vdW-DF-C09 gives the (100) surface of SnPb3Se2Te2 (space group C2/m) (7.2 Å film) (remark: doubtful: the gap is so narrow that the bands may be crossed or inverted) a calculated band gap of 0.11 eV.
HSEsol predicts that a (001)-oriented GeSiO4 surface (space group P2_1/c) (7.1 Å thick film) has a calculated band gap of 4.87 eV.
TPSS predicts that the (110) surface of Na2PtH6 (space group Fm-3m) (10.2 Å film) has a calculated band gap of 4.03 eV.
HSE06@PBE gives SrFI (space group P4/nmm) a calculated band gap of 5.26 eV.
HSE06@PBE predicts that a (100) surface slab of Ga2O3 (~12 Å thick, outermost Ga replaced by In) has a calculated band gap of 3.69 eV.
PBEsol predicts that Ni3AgAl4 (space group Cmmm) has a calculated band gap of 0.00 eV.
PBE0@PBE predicts that a two-dimensional crystal of Zr2Se3S3 (space group Pm) (N = 2 layers) (remark: doubtful: the step to a band edge, which was taken from another method's bands, may not hold here) has a calculated band gap of 1.93 eV.
HSE06@PBE predicts that a (11-20)-oriented AlInO3 surface (space group R3c) (10.3 Å thick film) has a calculated band gap of 3.38 eV.
PBE+D3(BJ) predicts that a sheet of InSbSeTe2 (space group R3m) (1 layer) has a calculated band gap of 0.26 eV.
PBE gives a (100)-oriented ZrTiO4 surface (space group I-4m2) (3.9 Å thick film) a calculated band gap of 3.54 eV. In experiments on bulk ZrTiO4 (alloy, Pbcn), the band gap is 3.65 eV (diffuse reflectance at room temperature).
r²SCAN gives a (10-10)-oriented Pb6SeTe5 surface (space group P-3m1) (7.8 Å thick film) a calculated band gap of 0.83 eV.
PBE0 predicts that HfTiGeSiO8 (space group Pm) has a calculated band gap of 4.34 eV.
HSE06 gives Lu2GeSiO7 (space group Cm) a calculated band gap of 6.14 eV.
HSE06@PBE gives WS3 (space group P4/ncc) a calculated band gap of 1.39 eV.
r2SCAN+rVV10 predicts that a two-dimensional crystal of HfSnS2Se2 (space group P2/m) (layer count 1) has a calculated band gap of 0.28 eV.
LDA predicts that InGa5As3Sb3 (space group Cm) has a calculated band gap of 0.00 eV.
PBE+D3(BJ) gives a two-dimensional crystal of HfZr3Se8 (space group P-3m1) (N = 2 layers) a calculated band gap of 0.28 eV.
PBE gives a (110) surface slab of GaAs (~10 Å thick, outermost As replaced by N) a calculated band gap of 0.00 eV.
PBE0@PBE gives a two-dimensional crystal of W2MoS3Se3 (space group Cm) (N = 2 layers) a calculated band gap of 2.39 eV.
PBEsol gives the (10-10) surface of wurtzite MgO (space group P63mc) (5.7 Å film) a calculated band gap of 2.96 eV. In experiments on bulk MgO (NaCl type, Fm-3m), the band gap is 8.0 eV.
HSE06@PBE predicts that the (0001) surface of alpha-quartz SiO2 (space group P3221) (11.0 Å film) has a calculated band gap of 5.54 eV. When bulk SiO2 (quartz, P3121) is measured, the band gap is 9.0 eV (approximate).
LDA gives a two-dimensional crystal of orthorhombic WTe2 (N = 3 layers) a calculated band gap of 0.00 eV. In the lab, WTe2 (1T' monolayer, Pmn21) shows a band gap of 0.06 eV (monolayer, film, doped, ARPES).
PBEsol predicts that the (11-20) surface of Ga2Al3As5 (space group Cm) (8.0 Å film) has a calculated band gap of 0.98 eV.
PBEsol predicts that a (100)-oriented InGa2PAs2 surface (space group Imm2) (4.0 Å thick film) has a calculated band gap of 1.41 eV.